Formula, Space group, Case, expt., Functional, Remark, Volume [Å³/atom]
ordered InP₀.₅As₀.₅, "P6̄m2, No. 187", -, -, GFN1-xTB (tight binding), doubtful: it relaxed to a cell whose proportions differ from the given one's by over 8%, 20
FeRh4In5, P4/mmm, -, -, DFT (PBEsol), -, 16
YAg3Al2, Cmmm, -, -, PET-OMat-S (machine-learned potential), -, 19
KAgGe₂H₆, "Pm, No. 6", -, -, r2SCAN meta-GGA, -, 18
ordered Ga₀.₈Al₀.₂P, "I4̄m2, No. 119", -, -, r2SCAN meta-GGA, -, 20
AgPbSeF, "P4/nmm, No. 129", -1% biaxial strain parallel to (001), -, PET-OMAD-S (machine-learned potential), -, 19
AlVNb2O8, Cm, spins alternating (010) planes, -, r2SCAN meta-GGA, -, 12
C₅H₇I₂N₅, "Pnma, No. 62", -, -, HSE06+D3, -, 14
ordered Mg₀.₂Hg₀.₈S₀.₂Te₀.₈, "I4̄m2, No. 119", -, -, vdW-DF-C09, -, 33
Mg2V2O7, P-1, -1% uniaxial strain along [010], unstrained Mg2V2O7 (P-1): volume = 12.13 Å³/atom (diffraction), HSE06 hybrid DFT, -, 12
Bi₂S₂Te, "R3m, No. 160", -, -, optPBE-vdW, -, 30
Bi, Pnma, -, Bi (R-3m): volume = 35.38 Å³/atom (diffraction), PET-OMAD-S (machine-learned potential), doubtful, 33
Y₃Co₇Pt₂, "R3̄m, No. 166", -, -, r2SCAN meta-GGA, -, 16
V₅CdC₂, "Immm, No. 71", -, -, PET-OMat-S (machine-learned potential), -, 12
Ti₂TaSiGe₅, "C2, No. 5", -, -, PET-OMAD-S (machine-learned potential), -, 15
C₁₂H₁₂N₂Te₂, "P1̄, No. 2", 8 GPa, "C12H12N2Te2 (P-1) at ambient pressure: volume = 11.63 Å³/atom (93 K, diffraction)", rVV10, -, 9